Simulation summary

With r2SCAN+rVV10, we obtain for a Na-on-Pt substitution (Na_Pt) in 1T-PtSe2 (1-in-18 replacement) a unit-cell edge length a of 3.755 Å, a length of lattice vector c of 5.088 Å, an average distance from the impurity site to the 6 nearest atoms of 2.753 Å and a ΔV/V (per-atom volumes) of -1.924 %.
With r²SCAN, we obtain for a Sn-on-In substitution (Sn_In) in tetragonal TiIrRhIn (I-4m2) (1-in-8 replacement) a unit-cell edge length a of 4.202 Å, a length of lattice vector c of 7.061 Å, an average distance from the impurity site to the 12 nearest atoms of 2.817 Å and a ΔV/V (per-atom volumes) of 0.038 %.
With GGA-PBEsol, we obtain for a W-on-Nb substitution (W_Nb) in trigonal NbGe2 (P3212) (1-in-9 replacement) a unit-cell edge length a of 4.927 Å, a length of lattice vector c of 6.743 Å, an average distance from the impurity site to the 10 nearest atoms of 2.760 Å and a ΔV/V (per-atom volumes) of -0.725 %.
Calculations on BaSrPdAg (F-43m) with r²SCAN yield a unit-cell edge length a of 7.783 Å, a crystal density of 6.188 g/cc, a mean nearest-neighbor separation of 3.370 Å and a minimum interatomic distance of 3.370 Å.
Calculations on tetragonal CrZn6 (I4/mmm) with GGA-PBEsol yield a unit-cell edge length a of 5.245 Å and a length of lattice vector c of 7.425 Å.
Calculations on a vanadium-on-Ca substitution in monoclinic CaAl2O4 (P21/m) (1-in-4 replacement) with HSE yield a unit-cell edge length a of 5.543 Å, a lattice constant b of 3.747 Å, a length of lattice vector c of 7.064 Å, an average distance from the impurity site to the 7 nearest atoms of 2.357 Å and a ΔV/V (per-atom volumes) of -1.007 %.
Calculations on a (100) film of SrCu2As2 (about 11 Å thick (on the ordered crystal's own axes)) with GGA-PBEsol yield a unit-cell edge length a of 4.260 Å, a lattice constant b of 9.964 Å, a mean nearest-neighbor separation of 2.564 Å and a thickness between the outermost atoms of 8.707 Å.
With r²SCAN, we obtain for orthorhombic MgZn3O4 (Pmc21) a unit-cell edge length a of 3.250 Å, a lattice constant b of 11.22 Å and a length of lattice vector c of 5.182 Å.
With HSE, we obtain for an O-on-N substitution (O_N) (4-fold site) in monoclinic LiCaMgSiN3 (C2/m) (1-in-12 replacement) a unit-cell edge length a of 5.553 Å, a lattice constant b of 9.694 Å, a length of lattice vector c of 6.028 Å, an average distance from the dopant site to its nearest neighbor of 1.750 Å and a ΔV/V (per-atom volumes) of -0.527 %.
Calculations on monoclinic Sc4N2Se3 (C2/m) with r²SCAN yield a unit-cell edge length a of 12.53 Å, a lattice constant b of 3.686 Å and a length of lattice vector c of 9.540 Å.
Calculations on a (10-10) thin film of Sc3As2S (around 10 Å thick, {211} surface in the parent cubic setting) with GGA-PBEsol yield a unit-cell edge length a of 3.769 Å, a lattice constant b of 9.220 Å, a mean nearest-neighbor separation of 2.576 Å and a thickness between the outermost atoms of 8.842 Å.
Calculations on a Ti-on-Mn substitution (Ti_Mn) in tetragonal YMnCrSi2 (I-4m2) (1-in-5 replacement) with r²SCAN yield a unit-cell edge length a of 4.002 Å, a length of lattice vector c of 10.64 Å, an average distance from the impurity site to the 4 nearest atoms of 2.501 Å and a ΔV/V (per-atom volumes) of 0.951 %.
Calculations on rhombohedral K4MnBr6 (R-3c) with r²SCAN yield a unit-cell edge length a of 12.65 Å and a length of lattice vector c of 15.61 Å. In the lab, it shows a = 12.68, c = 15.53 Å (K4CdCl6 type, X-ray powder diffraction).
Calculations on orthorhombic CdSnGe2O7 (Imma) with HSE yield a unit-cell edge length a of 6.653 Å, a lattice constant b of 7.021 Å and a length of lattice vector c of 9.897 Å.
With r²SCAN, we obtain for tetragonal Mo2VO6 (P42/mnm) a unit-cell edge length a of 4.740 Å and a length of lattice vector c of 8.495 Å.
With r²SCAN, we obtain for a Si-on-Ga substitution (Si_Ga) in hexagonal Au2Ga2Sn (P63/mmc) (1-in-12 replacement) a unit-cell edge length a of 4.292 Å, a length of lattice vector c of 12.79 Å, an average distance from the impurity site to the 4 nearest atoms of 2.544 Å and a ΔV/V (per-atom volumes) of 0.132 %.
Calculations on a Cu-on-Nb substitution (Cu_Nb) in tetragonal Nb4O5 (P42/nmc) (1-in-16 replacement) with r²SCAN yield a unit-cell edge length a of 6.656 Å, a length of lattice vector c of 4.822 Å, an average distance from the impurity site to the 5 nearest atoms of 2.340 Å and a ΔV/V (per-atom volumes) of 0.076 %.
With r²SCAN, we obtain for tetragonal Ba3CrO5 (I4/mcm) a unit-cell edge length a of 7.284 Å and a length of lattice vector c of 11.72 Å. Measurements on it find a = 7.303, c = 11.67 Å (Guinier powder XRD).
With r²SCAN, we obtain for monoclinic VPt3 (P21/m) a unit-cell edge length a of 4.784 Å, a lattice constant b of 5.465 Å, a length of lattice vector c of 9.103 Å, a crystal density of 18.06 g/cc, a mean nearest-neighbor separation of 2.686 Å and a lattice angle β of the conventional cell of 100.5 degrees.
Calculations on a Ga-on-Ge substitution (Ga_Ge) in hexagonal Zr5GeSb3 (P63/mcm) (1-in-4 replacement) with r²SCAN yield a unit-cell edge length a of 8.671 Å, a length of lattice vector c of 5.854 Å, an average distance from the impurity site to the 8 nearest atoms of 2.775 Å and a ΔV/V (per-atom volumes) of -0.102 %.
With r2SCAN+rVV10, we obtain for trigonal VMo2O8 (P-3m1) a unit-cell edge length a of 5.581 Å, a length of lattice vector c of 5.867 Å, a crystal density of 3.890 g/cc, a mean nearest-neighbor separation of 1.770 Å and a mean Mo–neighbor distance (4 nearest neighbors) of 1.769 Å.
Calculations on monoclinic CuSbS2 (C2/c) with GGA-PBEsol yield a unit-cell edge length a of 7.643 Å, a lattice constant b of 8.173 Å, a length of lattice vector c of 6.420 Å, a crystal density of 5.134 g/cc, a mean nearest-neighbor separation of 2.331 Å and a lattice angle β of the conventional cell of 126.4 degrees. Experimentally, CuSbS2 (orthorhombic, Pnma) has a density of 4.98 g/cm³.
Calculations on monoclinic Y2O3 with r²SCAN yield a unit-cell edge length a of 13.95 Å, a lattice constant b of 3.489 Å and a length of lattice vector c of 8.613 Å. When it is measured, a = 13.892, b = 3.494, c = 8.614 Å (synchrotron powder XRD, on the paper's own axes).
Calculations on monoclinic Ta2SnO6 (C2/m) with HSE yield a unit-cell edge length a of 10.02 Å, a lattice constant b of 3.850 Å, a length of lattice vector c of 7.524 Å, a crystal density of 7.292 g/cc, a mean nearest-neighbor separation of 1.945 Å and a lattice angle β of the conventional cell of 115.2 degrees.
With r²SCAN, we obtain for tetragonal RuIrCu (P4/nmm) a unit-cell edge length a of 2.695 Å, a length of lattice vector c of 10.87 Å, a crystal density of 15.01 g/cc, a mean nearest-neighbor separation of 2.580 Å and a minimum interatomic distance of 2.491 Å.
With r²SCAN, we obtain for a C-on-O substitution (C_O) in tetragonal LaYSbO2 (I4mm) (1-in-10 replacement) a unit-cell edge length a of 3.955 Å, a length of lattice vector c of 13.94 Å, an average distance from the impurity site to the 4 nearest atoms of 2.300 Å and a ΔV/V (per-atom volumes) of 2.395 %.
Calculations on a Cs-on-Rb substitution (Cs_Rb) (site 3 of 3) in monoclinic Rb3KZn2Ge2 (Pm) (1-in-12 replacement) with r²SCAN yield a unit-cell edge length a of 6.560 Å, a lattice constant b of 6.322 Å, a length of lattice vector c of 6.901 Å, an average distance from the impurity site to the 15 nearest atoms of 3.938 Å and a ΔV/V (per-atom volumes) of 0.716 %.
Calculations on a Bi-on-Sn substitution (Bi_Sn) in hexagonal Zr6IrSn2 (P-62m) (1-in-6 replacement) with r²SCAN yield a unit-cell edge length a of 8.005 Å, a length of lattice vector c of 3.587 Å, an average distance from the impurity site to the 9 nearest atoms of 3.062 Å and a ΔV/V (per-atom volumes) of 0.464 %.
Calculations on cubic Ca6VO8 (Fm-3m) with GGA-PBEsol yield a unit-cell edge length a of 9.333 Å, a crystal density of 3.427 g/cc, a mean nearest-neighbor separation of 2.168 Å and an avg. NN distance (O) of 2.068 Å.
With r²SCAN, we obtain for a Sn-on-S substitution (Sn_S) in rhombohedral β-CuCNS (1-in-8 replacement) a unit-cell edge length a of 3.822 Å, a length of lattice vector c of 16.57 Å, an average distance from the dopant site to its nearest neighbor of 2.168 Å and a ΔV/V (per-atom volumes) of 3.031 %.
Calculations on trigonal Al4TeSe2S (P3m1) with rev-vdW-DF2 yield a unit-cell edge length a of 3.801 Å and a length of lattice vector c of 16.48 Å.
Calculations on a Se-on-S substitution (Se_S) in stannite Ag2ZnSnS4 (1-in-16 replacement) with r²SCAN yield a unit-cell edge length a of 5.502 Å, a length of lattice vector c of 12.22 Å, an average distance from the impurity site to the 4 nearest atoms of 2.589 Å and a ΔV/V (per-atom volumes) of 0.875 %.